Formula, Symmetry, Case, Method, Result, measured
lead iron tantalate (Pb2FeTaO6), "Fm-3m, No. 225", at 4 GPa, GGA-PBE, largest single-site spin moment (m_max) 3.983 Bohr magnetons, "Pb2FeTaO6 (alloy, R3m) at ambient pressure: ordered moment 3.08 μB (for Fe, 10 K, neutron powder diffraction)"
LaMn2Zn3, "Cmcm, No. 63", -, GGA-PBE, largest single-site spin moment (m_max) 3.210 Bohr magnetons, -
NiSnO2Cl2, -, two-dimensional structure, revPBE, largest single-site spin moment (m_max) 1.563 Bohr magnetons, -
Rb2LiFeF6, "P-3m1, No. 164", -, GGA-PBEsol, largest single-site spin moment (m_max) 4.048 Bohr magnetons, -
CoNiO2, P2/m, -1.2% biaxial strain in the (001) plane, DFT-LDA, largest single-site spin moment (m_max) 2.216 Bohr magnetons; strain-induced change in total energy 3.325 meV atom⁻¹; mean in-plane stress σ∥ (positive = tensile) -5.556 GPa, -
BiMn2NiO6, "Cmcm, No. 63", -, PBE+U, largest single-site spin moment (m_max) 3.690 Bohr magnetons, -
CrV2C2, P4/mbm, -, GGA-PBE, largest single-site spin moment (m_max) 0.000 Bohr magnetons, -
manganese phosphorus triselenide (MnPSe3), "R-3, No. 148", at 4 GPa, rSCAN, largest single-site spin moment (m_max) 4.166 Bohr magnetons, "MnPSe3 (R-3) at ambient pressure: ordered moment 4.74 μB (for Mn, 4.2 K, neutron powder diffraction)"
V3O2F4, "Pmn21, No. 31", cell parameters taken from Mn3O2F4, GGA-PBE, largest single-site spin moment (m_max) 2.227 Bohr magnetons, -
Fe6NbPb4O16, "C2, No. 5", -, r²SCAN, largest single-site spin moment (m_max) 3.810 Bohr magnetons, -
Na5NiSC2, P4/mmm, on the lattice of Na5NiSO2, DFT-LDA, largest single-site spin moment (m_max) 0.480 Bohr magnetons, -
Sr2NiF6, "Cmce, No. 64", -, PBE+U, largest single-site spin moment (m_max) 1.840 Bohr magnetons, -
RbNiNb2O7, "Pmc21, No. 26", -, PBE+U, largest single-site spin moment (m_max) 1.840 Bohr magnetons, -
MgNiCr4O8, "F-43m, No. 216", -, DFT-LDA, largest single-site spin moment (m_max) 2.646 Bohr magnetons, -
Cu5CdVO6, "Cc, No. 9", -, PBE+U, largest single-site spin moment (m_max) 1.140 Bohr magnetons, -
KFeVO4, Cmcm, -, PBE+U, largest single-site spin moment (m_max) 3.730 Bohr magnetons, -